Simulation summary

Crystal	Symmetry	System	Functional	Remark	IP [eV]	experiment
trigonal In$_3$PAs$_2$	P3m1, No. 156	(11$\bar{2}$0) surface plane, 4.3 Å thick layer	DFT (LDA)	-	5.4	-
zinc-blende GaP	F-43m	(110) surface, 15.6 Å film	MS2	-	5.6	ionisation energy 5.95 eV ((110) face)
WMoTe4	Cm	sheet, 2 layers	DFT-HSE06	doubtful	5.1	-
vacancy-ordered double perovskite cesium tin(IV) chloride	-	(111) surface plane, 6.2 Å thick layer	revTPSS	-	6.9	-
zincblende beryllium telluride	-	(110) surface plane, 5.9 Å thick layer	DFT-PBEsol	-	5.4	-
rhombohedral ordered TlCl$_{0.5}$Br$_{0.5}$	R$\bar{3}$m, No. 166	(11$\bar{2}$0) surface plane, 4.5 Å thick layer	DFT-PBEsol	-	5.8	-
trigonal VSiC$_2$	P3m1, No. 156	(11$\bar{2}$0) surface plane, 7.8 Å thick layer	DFT-PBE	-	4.2	-
tetragonal copper indium telluride (CuInTe$_2$)	I$\bar{4}$2d, No. 122	(110) surface plane, 4.5 Å thick layer	DFT-PBE	-	4.8	-
Ca2Si	Fm-3m	(111) surface, 8.3 Å film	HSE06@PBE	-	3.1	-
zincblende magnesium selenide	-	(110) surface plane, 4.2 Å thick layer	vdW-DF	-	6.3	-
cubic zinc(II) selenide	-	(110) surface plane, 17.9 Å thick layer	DFT-PBE	-	5.6	ionisation energy 6.82 eV ((110) face, photothreshold)
rhombohedral ordered CdS$_{0.2}$Te$_{0.8}$	R3m, No. 160	(11$\bar{2}$0) surface plane, 6.9 Å thick layer	DFT-PBE	-	5.4	-
monoclinic ordered W$_{0.5}$Mo$_{0.5}$O$_3$	Pm, No. 6	two-dimensional crystal, layer count 2	rev-vdW-DF2	doubtful	7.9	-
rhombohedral PbSnSSe	R3m, No. 160	(11$\bar{2}$0) surface plane, 8.4 Å thick layer	DFT-r2SCAN	-	4.6	-
monoclinic NaLi$_2$Sc$_3$N$_3$Cl$_3$	Cm, No. 8	(010) surface plane, 5.0 Å thick layer	DFT-r2SCAN	-	5.0	-
InGaAsSb	R3m	(11-20) surface, 8.8 Å film	PBEsol+D3	-	4.7	-
SnGe	F-43m	(110) surface, 8.8 Å film, hydrogen-capped	DFT-PBE	-	4.5	-
BiSbTe$_3$	-	two-dimensional crystal	PBE+rVV10L	-	5.1	-
PbSbS2Br	C2/m	(100) surface, 13.7 Å film	DFT-PBEsol	-	5.3	-
rhombohedral ScSbSeTe$_2$	R3m, No. 160	two-dimensional crystal, layer count 2	DFT (LDA)	doubtful	3.6	-
NaTaO3	Cmcm	(100) surface, 10.8 Å film	DFT-PBE	-	7.0	-
CaC2-II	C2/c	(010) surface, 4.1 Å film	DFT (LDA)	-	5.9	-
monoclinic SnSSe	C2/m, No. 12	two-dimensional crystal, layer count 2	revPBE+D3(BJ)	-	6.0	-
cubic silver(I) oxide	Pn$\bar{3}$m, No. 224	(111) surface plane, 8.2 Å thick layer	HSE06+D3(BJ)	-	5.6	-
tetragonal scandium orthophosphate (ScPO$_4$)	I$\bar{4}$, No. 82	(100) surface plane, 11.4 Å thick layer	PBE0	-	8.1	-
Bi2O2Se	I4/mmm	(100) surface, 7.7 Å film	DFT-r2SCAN	-	5.0	Bi2O2Se (I4/mmm): ionisation energy 5.1 eV (n-type, valence band level)
GaAlO$_3$	-	(100) thin film, thickness ≈ 12 Å, indices referred to the ordered cell	DFT-PBEsol	-	6.8	-
rhombohedral ordered ZnS$_{0.6}$Se$_{0.4}$	R3m, No. 160	(11$\bar{2}$0) surface plane, 3.9 Å thick layer	DFT-PBE	-	6.0	-
In3GaS4	Cm	sheet, 1 layer	SCAN	doubtful	6.7	-
KTiPBr	R3m	(11-20) surface, 7.5 Å film	DFT (LDA)	doubtful: the cells may differ in a second way, such as a distortion that only some of them made, so their differences needn't come from the stated change	2.7	-
tetragonal MgHf$_2$N$_3$I	P4/mmm, No. 123	(110) surface plane, 6.7 Å thick layer	DFT-PBE	-	4.9	-
periclase (magnesia)	-	(110) surface plane, 6.0 Å thick layer	HSE06@PBE	-	6.0	MgO (Fm-3m): ionisation energy 9.1 eV (UPS)